First-principles data

Formula	Space group	Case	Theory	Remark	Result	experimental value
NbGe2	P6222	-	DFT-PBE	-	density of electronic states g(E) within roughly 0.2 eV on either side of the Fermi level 0.447 states/eV per atom	-
byströmite (MgSb2O6)	-	neutral O-site vacancy (V_O) (site 1 of 2), 36-atom supercell, referenced to the pure elements	DFT (r2SCAN)	-	ΔE_f 4.1 eV	-
C2 Nb1 Ta1	#174	Pb on the Ta site (Pb_Ta) (3-fold site), dopant: Pb, 11.1%	DFT-PBEsol	-	density of electronic states g(E) within roughly 0.4 eV on either side of the Fermi level 0.415 states/eV per atom	-
Cd3 Se1 Te2 (11-20)	#156	9.2 Å thick layer	DFT-PBE	-	mean distance to the closest neighbouring atom 2.730 angstrom; slab thickness between the outermost nuclei 7.588 angstrom; minimum distance between any two atoms 2.624 angstrom	-
Hg4 Se3 Te1	#215	-	DFT-PBE	-	formation energy from the elements -0.2 eV per atom	-
Ni3 O6 Te1	#146	N on the O site (N_O) (site 2 of 2), 1 out of 24	DFT (r2SCAN)	not the ground state	computed largest energy gap near the Fermi level 0.473 eV; computed highest occupied to lowest unoccupied eigenvalue gap 0.473 eV	undoped Ni3 O6 Te1 (R3): band gap 2.6 eV (single crystal, optical transmittance)
Ga1 N3 Sc2	#139	-	DFT-PBE	-	computed energy gap 0.4 eV	-
C3 N1 Nb2 Ta2	#156	-	DFT-PBEsol	-	density of electronic states g(E) within roughly 0.4 eV on either side of the Fermi level 0.407 states/eV per atom; highest zone-center phonon frequency of the computed cell 745.8 cm^-1	-
TiSi	Cmmm	(010) surface, 4.1 Å film	DFT-PBEsol	-	work function φ 3.7 eV	-
Mo1 O5 V1	#85	-	DFT-PBEsol	-	density of electronic states g(E) within roughly 0.4 eV on either side of the Fermi level 0.236 states/eV per atom; spin polarisation near the Fermi level 24.54 %; maximum atom-resolved spin moment 0.552 μ_B	ordered moment 0.41 μB (for V, 2 K, neutron powder diffraction)
Cl6 Ge1 Zn1	-	neutral Ge-on-Zn antisite defect (Ge_Zn) in a sheet, 32-atom supercell	WC	-	ionisation energy 6.5 eV	-
Bi1 S1 Sb1 Te2	-	Sn on the Bi site (Sn_Bi) in a sheet, 1 out of 4	hybrid DFT (HSE06)	-	computed largest energy gap near the Fermi level 0.460 eV; computed highest occupied to lowest unoccupied eigenvalue gap 0.000 eV	-
beta-GaAlO3 (100)	#12	5.9 Å thick layer	DFT-PBEsol	-	ionisation energy 6.9 eV	-
InGaAl4As6	C222	-	DFT-PBEsol	-	empirically estimated Vickers hardness 5.638 GPa; isotropic aggregate V_P 5.230 km/s; polycrystalline transverse sound velocity 2.934 km/s; Debye temperature derived from elastic moduli 338.6 K	-
C3 Ti2 Zr1	#164	neutral Zr-site vacancy (V_Zr), 24-atom supercell	DFT-PBE	-	density of electronic states g(E) within roughly 0.4 eV on either side of the Fermi level 0.303 states/eV per atom	-
Re2RuPtSi2	Pmn21	-	SevenNet-0 (machine-learned potential)	-	Voigt–Reuss–Hill shear modulus 14.73 GPa; Young's modulus E in the Hill approximation 42.51 GPa	-
S4 Sn1 Ti1 (110)	#74	5.0 Å thick layer	PET-OMat-S+D3(BJ) (machine-learned potential)	-	surface energy σ 0.5 J m⁻²	-
Si3 Sn1 (11-20)	#156	slab thickness 8.1 Å, H-passivated	hybrid DFT (HSE06)	-	computed E_g (direct) 2.583 eV	-
B1 N1	#42	neutral N-site vacancy (V_N), 24-atom supercell	TASK	-	total spin magnetic moment of the cell 1 μ_B; maximum atom-resolved spin moment 0.049 μ_B	-
Ag3 As1 (0001)	#194	7.2 Å thick layer	RPBE	-	density of electronic states g(E) within roughly 0.2 eV on either side of the Fermi level 0.386 states/eV per atom	-
K1 N1 O3	#160	Na on the K site (Na_K), 1 out of 7	DFT-PBE	-	substitution energy 0.6 eV	-
C2 Mo1 Ti1 (11-20)	#166	4.5 Å thick layer	DFT (LDA)	-	density of electronic states g(E) within roughly 0.2 eV on either side of the Fermi level 0.444 states/eV per atom	-
As1 Ga2 P1 (11-20)	#156	3.9 Å thick layer	HSE06@PBE	-	ionisation energy 6.1 eV	-
Mo1 S1 Se1	#12	two-dimensional (2D) nanosheet, 2-layer	DFT (LDA)	-	computed E_g (direct) 1.522 eV	-